Simulation summary

| Crystal | Space group | Functional | Result | lab value |
|---|---|---|---|---|
| InMoSc2C | P4/mmm, no. 123 | DFT (r2SCAN) | quadrupole coupling size (Mo) 17.1 MHz; highest NQR line (Mo) 5.12 MHz; field gradient Vzz (In) -3.75 ×10²¹ V/m²; field gradient's asymmetry (In) 0.00; quadrupole coupling size (In) 70.1 MHz; highest NQR line (In) 11.7 MHz | - |
| LuBa4SbO8 | Cmmm, no. 65 | r2SCAN shifted to the HSE06 gap | onset of direct absorption at 1 per μm 5.12 eV; calculated onset above band gap 0.51 eV; onset of direct absorption at 10 per μm 6.03 eV; direct absorption at 589 nm 0.00 per μm; efficiency of an ideal solar cell 0.5 μm thick by direct absorption 0.0 % | - |
| AlMgCa2 | P4/mmm, no. 123 | DFT (r2SCAN) | electrons per atom (filled shells, Al 3p) 3.1; band centre from the Fermi level (filled shells, Al 3p) -1.37 eV | - |
| Ca2AgTlCl6 | R3, no. 146 | r2SCAN+rVV10 | formation energy -2.03 eV/atom | - |
| Sc8C3S4F | R-3m | DFT (r2SCAN) | states at the Fermi level 0.30 per eV per atom | - |
| RhLa3Si2 | Pnma, no. 62 | DFT (r2SCAN) | bulk modulus 60 GPa | - |
| BiGeTe3 | P-31m, no. 162 | r2SCAN+rVV10 | hole mass (in the ab plane) 0.72 m_e; hole mass (along c) 0.27 m_e | - |
| Nb3Rh3Pd2 | Immm | DFT (r2SCAN) | reflectance (450 nm) 62 %; reflectance (550 nm) 62 %; reflectance (633 nm) 64 %; reflectance (650 nm) 64 % | - |
| La2IrSn | Cmcm | DFT (r2SCAN) | interband ε2 (0.5 eV) 51; interband ε2 (0.75 eV) 40; interband ε2 (1 eV) 27; interband ε2 (1.25 eV) 25; interband ε2 (1.5 eV) 17; interband ε2 (2 eV) 13 | - |
| Al4Ag3MgBa2 | P-4m2, no. 115 | DFT (r2SCAN) | plasma frequency 4.15 eV; rms Fermi velocity 5.10 ×10⁵ m/s; resistivity times mean free path 15.3 ×10⁻¹⁶ Ω m²; lowest plasma frequency 3.33 eV; highest plasma frequency 4.51 eV; resistivity times mean free path along best axis 12.3 ×10⁻¹⁶ Ω m² | - |
| Al4PtCa2Ge2 | I4/mmm, no. 139 | DFT (r2SCAN) | states at the Fermi level per eV per atom of its element (Ca 3d) 0.38; states at the Fermi level per eV per atom of its element (Pt 5d) 0.063; states at the Fermi level per eV per atom of its element (Al 3p) 0.052; states at the Fermi level per eV per atom of its element (Ge 4s) 0.010; states at the Fermi level per eV per atom of its element (Ge 4p) 0.16 | - |
| MnSrBaS3 | Cmcm, no. 63 | r2SCAN+rVV10 | hole mass (along c) 1.5 m_e; hole mass (along b) 4.8 m_e; hole mass (along a) 28 m_e | - |
| CsGdMo2O8 | P2/c | DFT (r2SCAN) | shear modulus 14.9 GPa; Young's modulus 39.4 GPa; Poisson ratio 0.33; density 5.12 g/cm³; hydrostatic bulk modulus 34.9 GPa; universal anisotropy index 2.2 | - |
| Fe2La3Si4 | C2/m, no. 12 | DFT (r2SCAN) | mean spins with what they induce (Fe) 2.25 μB | - |
| PdRbCsF4 | Pmmm, no. 47 | hybrid DFT (HSE06) | calculated band gap 3.98 eV | - |
| Cr6CN2 | P-31m, no. 162 | DFT (r2SCAN) | plasma frequency 2.55 eV; rms Fermi velocity 2.68 ×10⁵ m/s; resistivity times mean free path 21.4 ×10⁻¹⁶ Ω m²; lowest plasma frequency 2.31 eV; highest plasma frequency 2.98 eV; resistivity times mean free path along best axis 16.0 ×10⁻¹⁶ Ω m² | - |
| CuPtSb | Cmce, no. 64 | DFT (r2SCAN) | absorption of a small sphere in water (400 to 700 nm) 17 μm²/μm³; absorption of a small sphere in water (700 to 1350 nm) 3.8 μm²/μm³ | - |
| NiMg | Pm-3m, no. 221 | DFT (r2SCAN) | electrons per atom (filled shells, Ni 3d) 9.1; band centre from the Fermi level (filled shells, Ni 3d) -1.69 eV | - |
| Na3B3O7H2 | Pnma, no. 62 | DFT (r2SCAN) | mean electron effective mass 0.58 m_e | - |
| RhRuSe4 | P21/c | DFT (r2SCAN) | mean Bader charge (Rh) 0.27 e; mean Bader charge (Ru) 0.42 e; mean Bader charge (Se) -0.17 e | - |
| Al4AuScGe2 | R-3m, no. 166 | DFT (r2SCAN) | formation energy -0.43 eV/atom | - |
| Zn2IrRh | Cm, no. 8 | DFT (r2SCAN) | electrons per atom (filled shells, Rh 4d) 8.6; band centre from the Fermi level (filled shells, Rh 4d) -2.58 eV; electrons per atom (filled shells, Ir 5d) 8.3; band centre from the Fermi level (filled shells, Ir 5d) -2.88 eV; electrons per atom (filled shells, Zn 3d) 10; band centre from the Fermi level (filled shells, Zn 3d) -7.28 eV | - |
| TaCu2RbTe4 | Ama2, no. 40 | r2SCAN+rVV10 | mean Bader charge (Rb) 0.83 e; mean Bader charge (Cu) 0.13 e; mean Bader charge (Ta) 1.40 e; mean Bader charge (Te) -0.62 e | - |
| cubic Mn7CaO12 | - | r2SCAN+U | log moment slope with log volume 0.34; hydrostatic bulk modulus 199 GPa | Mn7CaO12 (rhombohedral quadruple perovskite, R-3): bulk modulus 190 GPa (single crystal, 300 K, high-pressure single-crystal XRD) |